Formula & Symmetry & System & Theory & Theoretical band gap E$_{g}$ [eV] & measured \\
\hline
BaAu$_{2}$GaGe & I-4m2 & biaxially strained by -2.25% in the (110) plane & r2SCAN & 0.00 & - \\
NbAl & P4/nmm & - & r2SCAN+SOC & 0.00 & - \\
ZrW$_{2}$O$_{8}$ & P-3m1 & - & vdW-DF-C09 & 3.41 & ZrW2O8 (P213): optical gap 4.0 eV (at an unstated temperature) \\
YSeF & P6$_{3}$/mmc & - & QSGW & 3.51 & - \\
Ga$_{2}$Al$_{3}$P$_{4}$As & Imm2 & at p = 4 GPa & HSE06 & 2.10 & - \\
CaZnGa$_{2}$ & Cmcm & - & WC & 0.00 & - \\
NaCdSb & P63/mmc & - & HSE06 & 0.74 & - \\
MgO & R3m & - & r2SCAN & 4.30 & MgO (Fm-3m): band gap 7.7 eV (direct, optical) \\
rock-salt GaN & - & [001] axis strained by +2%, remaining dimensions unchanged & WC & 0.28 & unstrained GaN (2H, P63mc): band gap 3.4 eV \\
Cd4BrCl7 & Pm & - & MS1 & 3.81 & - \\
MgBe$_{5}$S$_{2}$Te$_{4}$ & P3m1 & +3% [0001] uniaxial strain & MVS & 1.24 & - \\
CdLaPt$_{2}$Al$_{2}$ & P-3m1 & - & HSE06 & 0.00 & - \\
AgRhS2 & P-3m1 & on the lattice of NaRhS2 & HSE06 & 1.10 & - \\
MgHg$_{4}$STe$_{4}$ & Imm2 & -3% [001] uniaxial strain & HSE06 & 0.37 & - \\
Ge3Si5 & I-42m & - & PBEsol & 0.38 & - \\
InGa$_{2}$Bi$_{3}$ & I-4m2 & cell parameters taken from InGa$_{2}$Sb$_{3}$ & PBEsol & 0.00 & - \\